First-principles data

RaCrS2 (No. 129) (non-spin-polarized) was studied in PBEsol, where its volume equals 22.2 Å³ per atom.
pyrite-type GeN2 (ε_biax = +0.5% in the (001) plane) was studied in r2SCAN, where its volume equals 8.6 Å³ per atom.
Within LDA, CuInCr4Se8 (F-43m) (spins parallel) is found to have a volume of 20.5 Å³ per atom.
Within PET-OMat-S (machine-learned potential), TiFe2Al (No. 123) (ε_biax = -1.5% in the (100) plane) is found to have a volume of 12.2 Å³ per atom.
Cs2Sr2PAs (No. 99) (ε_biax = -2.25% in the (001) plane) was studied in PET-OMAD-S (machine-learned potential), where its volume equals 37.5 Å³ per atom.
Within PBEsol, Ti3Pd2PtIn3 (No. 189) (+2.4% [0001] uniaxial strain) is found to have a volume of 17.3 Å³ per atom.
Ru2CuNiAl4 (P4mm) was studied in PBEsol, where its volume equals 12.8 Å³ per atom.
Pb2CdH6 (No. 139) was studied in WC, where its volume equals 12.2 Å³ per atom.
inverse Heusler Fe2CoGe (ε_biax = +1% in the (110) plane) was studied in r2SCAN, where its volume equals 11.8 Å³ per atom.
V3WCN2 (No. 44) was studied in r2SCAN, where its volume equals 10.0 Å³ per atom.
Within PBEsol, vacancy-ordered double perovskite rubidium hexachloroplatinate (ε_biax = +0.5% in the (001) plane) is found to have a volume of 27.1 Å³ per atom. Experimentally, unstrained Rb2PtCl6 (Fm-3m) has a volume of 26.81 Å³/atom (diffraction).
SrAu2ZnSn (No. 22) (chemically ordered, F222) was studied in PBEsol, where its volume equals 22.6 Å³ per atom.
Within HSEsol, Zr2Ru3NiSi2Ge (No. 38) is found to have a volume of 14.6 Å³ per atom.
Within r2SCAN, MoRu12 (No. 204) is found to have a volume of 14.2 Å³ per atom.
Within PBEsol, Pb4SnSe3Te2 (No. 160) (ε_biax = -0.75% in the (11-20) plane) is found to have a volume of 29.6 Å³ per atom.
Within r²SCAN+rVV10, ReTe2Cl12 (No. 2) (+2.4% [001] uniaxial strain) is found to have a volume of 27.1 Å³ per atom. Experiment gives unstrained ReTe2Cl12 (R-3) a volume of 28.20 Å³/atom (diffraction).
Within PET-OMat-S (machine-learned potential), Ir2PtNiSi4 (No. 38) is found to have a volume of 13.5 Å³ per atom.
Cu6PbWSe8 (No. 216) was studied in PBEsol+U, where its volume equals 22.5 Å³ per atom.
Within HSE06, Co2NiAl2 (No. 160) (remark: doubtful) is found to have a volume of 12.3 Å³ per atom.
rhombohedral KNbO3 (R3m) (-3% biaxial strain in the (11-20) plane) was studied in HSE06, where its volume equals 12.5 Å³ per atom. Experiment gives unstrained KNbO3 (P4mm) a volume of 12.98 Å³/atom (diffraction).
Within MACE-MPA-0+D3(BJ) (machine-learned potential), Bi3SbSe2Te4 (No. 6) is found to have a volume of 31.6 Å³ per atom.
Within r²SCAN+D3(BJ), C18H12 (No. 15) (at a pressure of 1.5 GPa) is found to have a volume of 8.4 Å³ per atom. Experiment gives C18H12 (C2/c) at ambient pressure a volume of 9.49 Å³/atom (125 K, diffraction).
lutetium sulfide (Lu2S3) (No. 62) (+2% [001] uniaxial strain) was studied in PET-OMat-S (machine-learned potential), where its volume equals 20.5 Å³ per atom.
Within HSE06, palladium monotelluride (PdTe) (No. 216) is found to have a volume of 26.5 Å³ per atom. As measured, PdTe (P63/mmc) has a volume of 21.17 Å³/atom (diffraction).